DFT results

compound & space group & case & functional & result & measured \\
\hline
Ga3P2As & P3m1 & (0001)-plane biaxial strain: +3% & r²SCAN+D3(BJ) & calculated smallest direct gap 1.229 eV & - \\
CuLu3Sb2Te2 & P-4m2 & - & SOGGA & calculated smallest direct gap 0.823 eV & - \\
BaCu2O2 & I41/amd & - & DSH+SOC & calculated smallest direct gap 3.403 eV & - \\
BaCu2HfS4 & I222 & -1.2% axial strain in the [100] direction & GW (G0W0 from r²SCAN) & calculated smallest direct gap 2.535 eV & - \\
MgLa2HfO6 & R-3 & - & DD-RSH-CAM & calculated smallest direct gap 7.490 eV & - \\
Hf3ZrSe8 & P-3m1 & - & SOGGA & calculated smallest direct gap 1.064 eV & - \\
AgLi2LaP2 & P-3m1 & -3% axial strain in the [0001] direction & Hartree-Fock & calculated smallest direct gap 6.054 eV & - \\
Pb4SSe2Te & P4/mmm & (001)-plane biaxial strain: +0.5% & TASK & calculated smallest direct gap 1.016 eV & - \\
MgZn3S4 & C2/m & constrained to the MgCd3S4 lattice & DFT-PBEsol & calculated smallest direct gap 1.335 eV & Zn0.75Mg0.25S (alloy, P63mc): band gap = 3.95 eV (film, 300 K, optical transmission) \\
AgBiOSe & P4/nmm & +3% biaxial strain in the (110) plane & MN12-SX & calculated smallest direct gap 1.170 eV & - \\
LaBi2O4Br & P4/mmm & uniaxial [100] strain of +1.6%, laterally clamped & DFT (LDA) & calculated smallest direct gap 1.620 eV & - \\
InCdBiCl6 & P312 & - & hybrid DFT (HSE06) & calculated smallest direct gap 4.070 eV; shear modulus (Hill average) 5.12 GPa; Young's modulus (Hill average) 13.77 GPa; elastic constant C11 29.73 GPa; elastic constant C12 17.57 GPa; elastic constant C13 10.38 GPa & - \\
cubic sodium antimonide & Fm-3m & -1% axial strain in the [001] direction & vdW-DF-cx & calculated smallest direct gap 0.501 eV & Na3Sb (hexagonal, Na3As type, P63/mmc): band gap = 1.1 eV (n-type) \\
gamma′-GaSe & R-3m & - & HSE06+D3 & calculated smallest direct gap 1.760 eV & GaSe (mixed γ-ε): smallest direct gap = 2.13 eV (single crystal, 1.5 K, at zone centre, mixed γ-ε stacking, exciton series fit) \\
Cs6Au4BrCl & I4/mmm & - & hybrid DFT (HSE06) & calculated smallest direct gap 2.171 eV & - \\
wurtzite AlN & P63mc & -2.4% biaxial strain in the (11-20) plane, other dimensions held & DD-r²SCANH & calculated smallest direct gap 6.985 eV & unstrained AlN (2H wurtzite, P63mc): band gap = 6.3 eV (direct) \\
Al3BP3As & Pmm2 & - & hybrid DFT (HSE06) & calculated smallest direct gap 1.268 eV & - \\
barium aluminum tantalate & Fm-3m & - & hybrid DFT (HSE06) & calculated smallest direct gap 4.777 eV & - \\
MgCd2ZnSO3 & Pm & +0.8% axial strain in the [010] direction & DFT-PBEsol & calculated smallest direct gap 0.480 eV & - \\
rhombohedral indium oxide & - & (11-20)-plane biaxial strain: -0.75% & DD-RSH-CAM+SOC & calculated smallest direct gap 3.844 eV & unstrained In2O3 (bixbyite, Ia-3): band gap = 2.9 eV \\
GaSeS & Pmna & - & PBEsol+D3(BJ) & calculated smallest direct gap 1.900 eV & - \\
Cd2InAl3O8 & R-3m & - & hybrid DFT (HSE06) & calculated smallest direct gap 3.741 eV & - \\
Pb3CdSTe3 & Amm2 & on the lattice of Pb3ZnSTe3 & DFT (r2SCAN) & calculated smallest direct gap 0.788 eV & - \\
Mg3ZnSi2O8 & R-3m & constrained to the Mg3ZnGe2O8 lattice & hybrid DFT (HSE06) & calculated smallest direct gap 5.142 eV & - \\